DFT results

BaTe (No. 221), -0.5% equibiaxial strain in (001)
functional: DFT-PBEsol
atomic volume: 36 Å^3/atom
measured: unstrained BaTe (Fm-3m): volume 42.62 Å³/atom (diffraction)

ordered Ba₀.₇₅Ca₀.₂₅ (No. 221)
functional: MACE-MPA-0 (machine-learned potential)
atomic volume: 58 Å^3/atom

BaSnN₂ (No. 122)
functional: rev-vdW-DF2
atomic volume: 19 Å^3/atom

TiO₂ (No. 33)
functional: LDA+U
atomic volume: 24 Å^3/atom
measured: TiO2 (P42/mnm): volume 10.39 Å³/atom (diffraction)

GaSnSe3 (P-31m), -0.75% biaxial strain in the (0001) plane
functional: rVV10
atomic volume: 27 Å^3/atom

BaRh₂Sb₂ (No. 139)
functional: HISS
atomic volume: 24 Å^3/atom

Fe₂Mn₅CoAl₄ (No. 107)
functional: DFT-PBEsol
remark: doubtful
atomic volume: 12 Å^3/atom

CsLaTe₂ (No. 160)
functional: PET-OMat-S+D3(BJ) (machine-learned potential)
atomic volume: 42 Å^3/atom

Ag₄Pt₂InAl (No. 187)
functional: SG4
atomic volume: 18 Å^3/atom

As₂SSe₂ (No. 166), +1.5% equibiaxial strain in (0001)
functional: r²SCAN+D3(BJ)
atomic volume: 22 Å^3/atom

RbBrF₂ (No. 166)
functional: DFT-r2SCAN
atomic volume: 27 Å^3/atom

Al4PN2Sb (P-4m2)
functional: DFT-HSE06
atomic volume: 16 Å^3/atom

CaMg7SeSTe6 (Pm)
functional: DFT-PBEsol
atomic volume: 32 Å^3/atom

KRbAg₂O₄ (No. 38), under an applied pressure of 7.5 GPa
functional: DFT-r2SCAN
atomic volume: 16 Å^3/atom

AgAu₃SnSb (No. 25)
functional: DFT-r2SCAN
atomic volume: 21 Å^3/atom

Ca₃Lu₄O₉ (No. 155)
functional: r²SCAN+D3(BJ)-ATM
atomic volume: 14 Å^3/atom

Ag6CuNiIn4 (Cm)
functional: DFT-r2SCAN
atomic volume: 18 Å^3/atom

Al₂NP (No. 115), uniaxial strain ε = -2.4% along [100]
functional: PET-OMAD-S (machine-learned potential)
atomic volume: 15 Å^3/atom

Pb4SSe2Te (R3m)
functional: DFT-r2SCAN
atomic volume: 30 Å^3/atom

Ta₂AlC (No. 8)
functional: r²SCAN+SOC
atomic volume: 14 Å^3/atom

Au₃SnBiSb (No. 63)
functional: DFT-HSE06
atomic volume: 24 Å^3/atom

HfPt2Au (I4/mmm), +1% biaxial strain in the (001) plane
functional: DFT-HSE06
atomic volume: 17 Å^3/atom

rock-salt InN (Fm-3m), -0.8% biaxial strain in the (110) plane
functional: GFN1-xTB (tight binding)
atomic volume: 14 Å^3/atom
measured: unstrained InN (P63mc): volume 15.39 Å³/atom (diffraction)

In₂PbI₄ (No. 12)
functional: MACE-MPA-0 (machine-learned potential)
atomic volume: 48 Å^3/atom